DFT (r2SCAN) gives Cs2Ru(NO)(C2O4)Cl3 (P-1, No. 2) a K/G of 2.25, a compressional wave velocity of 2.63 km s⁻¹, a transverse sound velocity of 1.39 km s⁻¹, a mean sound speed of 1.55 km s⁻¹, a θ_D of 167 K and a minimal lattice thermal conductivity (k_min) of 0.39 W/(m·K).
r2SCAN+rVV10 predicts that C10H8AgCuN5O8 (P-1) has an avg. Bader vol. (Ag) of 21.8 Å^3, an avg. Bader vol. (Cu) of 9.4 Å^3, an avg. Bader vol. (C) of 8.3 Å^3, an avg. Bader vol. (O) of 15.9 Å^3, an avg. Bader vol. (N) of 11.5 Å^3 and an avg. Bader vol. (H) of 4.3 Å^3.
DFT (r2SCAN) predicts that Nd4Ge3S12 (R3c) has a Nd 5d PDOS per atom integrated over occupied states of 1.7, a Ge 4s PDOS per atom integrated over occupied states of 1.2, a band center ε_4s − E_VBM of occupied Ge states of -9.91 eV, a Ge 4p PDOS per atom integrated over occupied states of 2.2, a S 3p PDOS per atom integrated over occupied states of 4.6 and a band center ε_3p − E_VBM of occupied S states of -2.15 eV.
DFT (r2SCAN) gives BaCuZnGa (R3m, No. 160) an unscreened intraband plasma energy of 4.50 eV, a smallest eigenvalue of the unscreened plasma frequency tensor of 3.00 eV, a first (lowest) plasmon energy of 10.08 eV, a Q_LSP (−ε′/ε″) at 633 nm of 0.43, a solar energy absorption of an opaque layer of 42 % and a VLT (10 nm film) of 42 %.
DFT (r2SCAN) predicts that Zr2Pd2Ga3 (C2/m, No. 12) has an avg. Bader vol. (Zr) of 15.2 Å^3, an avg. Bader vol. (Pd) of 20.5 Å^3 and an avg. Bader vol. (Ga) of 16.2 Å^3.
DFT (r2SCAN) predicts that AuGaO2 (P63/mmc, No. 194) has a K/G of 2.97, a compressional wave velocity of 5.01 km s⁻¹, a transverse sound velocity of 2.42 km s⁻¹, a mean sound speed of 2.72 km s⁻¹, a θ_D of 353 K and a minimal lattice thermal conductivity (k_min) of 1.0 W/(m·K).
DFT (r2SCAN) predicts that Na6Sn2S7 (C2/c) has a V/N of 25 A^3/atom. When it is measured, the volume is 24.72 Å³/atom (diffraction).
DFT (r2SCAN) predicts that CaGe (Cmcm, No. 63) has a Ge 4s PDOS per atom integrated over occupied states of 1.6, an occupied Ge 4s band centre relative to E_F of -8.52 eV, a Ge 4p PDOS per atom integrated over occupied states of 3.6 and an occupied Ge 4p band centre relative to E_F of -2.47 eV.
DFT (r2SCAN) gives ScPdIn2 (Cmcm) an In 5p PDOS per atom integrated over occupied states of 2.3 and an occupied In 5p band centre relative to E_F of -2.98 eV.
DFT (r2SCAN) gives ZrTaFe2 (Fm-3m) a largest sphere-integrated spin magnetic moment of 1.56 μ_B.
DFT (r2SCAN) gives Sr2CaCu9 (R-3m, No. 166) an unscreened intraband plasma energy of 4.10 eV, a smallest eigenvalue of the unscreened plasma frequency tensor of 3.86 eV, a first (lowest) plasmon energy of 8.32 eV, a Q_LSP (−ε′/ε″) at 633 nm of 1.0, a solar energy absorption of an opaque layer of 30 % and a VLT (10 nm film) of 39 %.
DFT (r2SCAN) predicts that the 193Ir Mössbauer spectrum of La4IrPd (P21/m) has an isomer shift at Ir nuclei with respect to a metallic Ir absorber of 2.90 mm/s.
DFT (r2SCAN) predicts that BaPdSn2 (R-3m, No. 166) has a plasma frequency of 3.99 eV, an rms Fermi velocity ⟨v_F²⟩^(1/2) of 7.04 ×10⁵ m/s, a bulk resistivity × electron mean free path of 22.7 ×10⁻¹⁶ Ω m², a smallest intraband plasma frequency of 2.80 eV, a highest plasma frequency ω_p in any direction of 4.46 eV and a best-axis ρλ of 18.5 ×10⁻¹⁶ Ω m².
DFT (r2SCAN) gives Pd3Au2Al (Cmmm, No. 65) a V/N of 16 A^3/atom.
r2SCAN+rVV10 gives AuNbF10 (P-1, No. 2) a single-crystal elastic constant C24 of -0.1 GPa, a single-crystal elastic constant C25 of 1.5 GPa, a single-crystal elastic constant C26 of 0.6 GPa, a single-crystal elastic constant C34 of 1.0 GPa, a single-crystal elastic constant C35 of 0.0 GPa and a single-crystal elastic constant C36 of -0.5 GPa.
r2SCAN+rVV10 predicts that Ba2InO (Cmcm, No. 63) has a 450 nm reflectance of 43 %, a 550 nm reflectance of 49 %, a 633 nm reflectance of 50 % and a 650 nm reflectance of 49 %.